Simulation summary

- LiTi [Pm-3m, #221]: GGA-PBEsol theoretical Eg 0.00 eV
- cubic tantalum(IV) carbide: CHGNet 0.3.0 (machine-learned potential) mean atomic volume 11.3 A^3/atom [experimental value: volume 11.04 Å³/atom (diffraction)]
- CuSrBaO3 [Pmmn, #59], (100) facet, film 7.4 angstroms in thickness: vdW-DF2 (remark: doubtful: it includes the strain energy of another functional's geometry) specific surface energy 1.33 J m-2
- WSSe [P-6m2], neutral S vacancy (site 2 of 2), 36-atom cell: HSE06@PBE theoretical width of the largest electronic gap close to EF 0.904 eV, theoretical ε(lowest unoccupied) − ε(highest occupied) 0.904 eV [experimental value: WSSe (P3m1): optical gap 1.89 eV (film, 1 layer, 4 K, reflectance contrast and photoluminescence)]
- BeCdSi2P4 [I-4], neutral Si-on-Be antisite, 32-atom cell, from the pure elements: WC (remark: doubtful: it includes the strain energy of another functional's geometry) formation enthalpy 1.88 eV
- Ga2Y [P6/mmm, #191], (11-20) facet, film 4.2 angstroms in thickness: GGA-PBEsol vacuum work function 3.89 eV
- CsFe2SiAs [I4mm]: GGA-PBEsol minimum optical phonon frequency ω_min at the Γ point (imaginary modes negative) 71.78 1/cm
- Ca6N2AsP [Pmn21]: GGA-PBEsol formation energy per atom -1.16 eV/atom
- Al4GaPAs4 [R3m, #160], (11-20) facet, film 6.0 angstroms in thickness: PBEsol0 conduction band minimum below the vacuum level 4.59 eV
- ZnHg2Te3 [Imm2, #44], (010) facet, film 20.6 angstroms in thickness: r2SCAN meta-GGA ⟨dNN⟩ 2.707 Å, height difference between the highest and lowest nuclei in the film 18.33 Å, minimum interatomic distance 2.623 Å
- 3R-tungsten(IV) sulfide [R3m, #160], sheet, 1 monolayer: DFT-LDA E_vac − E_VBM 5.95 eV [experimental value: WS2 (R3m): ionisation energy 5.74 eV (film, 1 layer)]
- ScTeCl, point defect Si_Sc in a sheet, +1% in-plane biaxial strain, 8.33% Si doping: HSE06 hybrid DFT theoretical width of the largest electronic gap close to EF 1.502 eV, theoretical ε(lowest unoccupied) − ε(highest occupied) 1.502 eV, total magnetic moment per cell 1 μB, highest spin magnetic moment among all atomic sites 0.236 μB
- Cs2ClBr [R-3m], (10-10) surface, 4.4 Å film: PET-OMAD-S (machine-learned potential) specific surface energy 0.18 J m-2
- L-antimony(III) oxide fluoride, point defect V_Sb (q = 0), simulation box of 24 atoms: HSE06@PBE (remark: doubtful) theoretical width of the largest electronic gap close to EF 1.418 eV
- In2Ga2AlPAs4 [Cm]: GGA-PBEsol harmonic mean of the directional hole effective masses 0.302 m0, ΔE_mix vs. Imm2 Ga4AlPAs4 and Imm2 In4AlPAs4 8.258 meV per atom
- HfTiB4 [P6/mmm]: optB86b-vdW density of states N(E) averaged over approximately EF ± 0.4 eV 0.131 states/eV per atom
- tetragonal tungsten silicide, (110) facet, film 4.6 angstroms in thickness: GGA-PBE specific surface energy 2.22 J m-2
- MnSe, (001) film, about 8 Å thick: DFT-LDA (remark: not the ground state) density of states N(E) averaged over approximately EF ± 0.2 eV 0.561 states/eV per atom, spin polarisation near the Fermi level -2.04 %, highest spin magnetic moment among all atomic sites 3.965 μB
- SnSi2 [Imm2, #44]: HSE06@PBE theoretical smallest valence-to-conduction band gap at the same k-point 1.236 eV
- In5PAs3Sb [Cm, #8]: PBE+D3 theoretical ε(lowest unoccupied) − ε(highest occupied) 0.130 eV
- ScTaMnCo [P4mm], (110) surface, 8.6 Å film: r2SCAN meta-GGA (remark: doubtful) specific surface energy 2.47 J m-2
- MnNa3CAsO7 [P2_1/m, #11]: r2SCAN meta-GGA mean atomic volume 12.3 A^3/atom
- SnTaTe4 [P2/m, #10], sheet, 1 monolayer: vdW-DF-cx (remark: doubtful) density of states N(E) averaged over approximately EF ± 0.2 eV 0.294 states/eV per atom
- GaInCdS4 [Ama2, #40]: PET-MAD-S 1.6 (machine-learned potential) polycrystalline shear modulus in the Voigt-Reuss-Hill approximation 18.17 GPa, Young's modulus (Voigt–Reuss–Hill average) 46.86 GPa, frequency of the highest optical mode at Γ in the computed cell 372.3 1/cm, ΔE_mix vs. Ama2 CdIn2S4 and Ama2 CdGa2S4 -23.54 meV per atom, isotropic Poisson ratio (VRH) 0.289, longitudinal wave velocity of the polycrystalline aggregate 3.883 km/s